When Sn₂Au₃In₂ [C2/m] (keeping the In₂Cu₃Sn₂ lattice) is calculated with DFT-PBE, the density of electronic states g(E) within roughly 0.2 eV on either side of the Fermi level is 0.343 states/eV per atom.
We ran optB86b-vdW on Ir₆WNb [P6̄m2] (under uniaxial strain of +2% in the [0001] direction) and found that its density of electronic states g(E) within roughly 0.2 eV on either side of the Fermi level is 0.477 states/eV per atom.
When InFe₂O₄ [R3̄m] (biaxial ε_∥ = +3%, (0001) plane) is calculated with vdW-DF-C09, the density of electronic states g(E) within roughly 0.2 eV on either side of the Fermi level is 0.573 states/eV per atom, the degree of spin polarisation around E_F is -88.86 % and the maximum local spin moment is 3.857 μB.
As measured, unstrained WN (phase not stated) has a Young's modulus of 390 GPa (single crystal). When δ-WN [P-6m2] (on the lattice of WC) is calculated with DFT-PBEsol, the density of electronic states g(E) within roughly 0.2 eV on either side of the Fermi level is 0.492 states/eV per atom, the mean magnitude of the group velocity on the Fermi surface is 7.151 10⁵ m/s, the G_Hill is 164.6 GPa, the Young's modulus (Voigt–Reuss–Hill average) is 430.1 GPa, the elastic stiffness constant C11 is 613.5 GPa and the elastic stiffness constant C12 is 178.9 GPa.
Experimentally, MgDy (Pm-3m) has an ordered moment of 6 μB (powder, for Dy, neutron diffraction). When MgDy [Pm-3m] is calculated with LDA (VWN), the density of electronic states g(E) within roughly 0.2 eV on either side of the Fermi level is 8.600 states/eV per atom, the mean magnitude of the group velocity on the Fermi surface is 0.437 10⁵ m/s, the degree of spin polarisation around E_F is -86.09 % and the maximum local spin moment is 4.681 μB.
When MoSbBr [P6̄m2] (at a pressure of 2 GPa) is calculated with PBE+D3(BJ), the density of electronic states g(E) within roughly 0.2 eV on either side of the Fermi level is 0.981 states/eV per atom.
When hcp Cu [P6₃/mmc] is calculated with DFT (LDA), the density of electronic states g(E) within roughly 0.2 eV on either side of the Fermi level is 0.314 states/eV per atom and the mean magnitude of the group velocity on the Fermi surface is 9.802 10⁵ m/s.
When Pt2Ni2GeSi3 [Pm] is calculated with DFT-PBEsol, the density of electronic states g(E) within roughly 0.2 eV on either side of the Fermi level is 0.275 states/eV per atom.
When TaZr₄C₅ [I4/mmm] is calculated with DFT-PBEsol, the density of electronic states g(E) within roughly 0.2 eV on either side of the Fermi level is 0.204 states/eV per atom.
We ran LDA (VWN) on Fe3PtCo2 [P4/mmm] and found that its density of electronic states g(E) within roughly 0.2 eV on either side of the Fermi level is 0.791 states/eV per atom, its degree of spin polarisation around E_F is -55.68 % and its maximum local spin moment is 2.794 μB.
When ordered ZrSe₁.₅Te₀.₅ [Cm] (biaxial ε_∥ = +0.5%, (100) plane) is calculated with PBE+D3(BJ), the density of electronic states g(E) within roughly 0.2 eV on either side of the Fermi level is 0.137 states/eV per atom, the ΔE vs. the undeformed cell is 0.369 meV/atom and the mean in-plane normal stress in the tension-positive convention is 0.523 GPa.
When Al [Fm-3m] (+2% biaxial strain in the (001) plane, other dimensions held) is calculated with PBEsol+D3(BJ), the density of electronic states g(E) within roughly 0.2 eV on either side of the Fermi level is 0.385 states/eV per atom, the mean magnitude of the group velocity on the Fermi surface is 14.92 10⁵ m/s and the mean in-plane normal stress in the tension-positive convention is 4.043 GPa.
We ran DFT-PBE on PdTi₃Si₄ [Pm] and found that its density of electronic states g(E) within roughly 0.2 eV on either side of the Fermi level is 0.674 states/eV per atom.
When a sheet of HfVS4 is calculated with DFT-PBE, the density of electronic states g(E) within roughly 0.2 eV on either side of the Fermi level is 0.459 states/eV per atom, the degree of spin polarisation around E_F is 94.10 % and the maximum local spin moment is 1.064 μB.
We ran DFT-PBEsol on Ga₃PSb₂ [P3m1] and found that its density of electronic states g(E) within roughly 0.2 eV on either side of the Fermi level is 0.049 states/eV per atom.
We ran DFT (LDA) on HfPtTe4 [P2/m] and found that its density of electronic states g(E) within roughly 0.2 eV on either side of the Fermi level is 0.412 states/eV per atom.
We ran vdW-DF-cx on CoMnB₈ [P2/m] (biaxial ε_∥ = +1.5%, (001) plane) and found that its density of electronic states g(E) within roughly 0.2 eV on either side of the Fermi level is 0.425 states/eV per atom, its degree of spin polarisation around E_F is -3.26 % and its maximum local spin moment is 0.538 μB.
We ran DFT-PBE on Au₄Pd [C2/m] and found that its density of electronic states g(E) within roughly 0.2 eV on either side of the Fermi level is 0.313 states/eV per atom.
When AlP [P6₃/mmc] is calculated with DFT-PBEsol, the density of electronic states g(E) within roughly 0.2 eV on either side of the Fermi level is 0.168 states/eV per atom.
We ran DFT (LDA) on SnNbS2Se2 [P3m1] (at 8 GPa) and found that its density of electronic states g(E) within roughly 0.2 eV on either side of the Fermi level is 0.450 states/eV per atom.
When HfZr2N3 [I4/mmm] is calculated with DFT (LDA), the density of electronic states g(E) within roughly 0.2 eV on either side of the Fermi level is 0.309 states/eV per atom.
When SnMg₂PF₃ [P4/mmm] is calculated with DFT (LDA), the density of electronic states g(E) within roughly 0.2 eV on either side of the Fermi level is 0.121 states/eV per atom.
When Ir (Fm-3m) is measured, the product of resistivity and mean free path is 3.8 10⁻¹⁶ Ω m² (film, 295 K, by Fuchs' model, Fuchs-Sondheimer fit of resistivity against thickness). When face-centered cubic Ir (at a pressure of 1.5 GPa) is calculated with DFT-PBE, the density of electronic states g(E) within roughly 0.2 eV on either side of the Fermi level is 0.967 states/eV per atom, the mean magnitude of the group velocity on the Fermi surface is 7.548 10⁵ m/s, the isotropically averaged Drude plasma energy is 10.41 eV and the directionally averaged resistivity–mean free path product is 3.739 10⁻¹⁶ Ω m².
We ran WC on Zn₂Nb [Fd3̄m] (remark: doubtful) and found that its density of electronic states g(E) within roughly 0.2 eV on either side of the Fermi level is 0.367 states/eV per atom.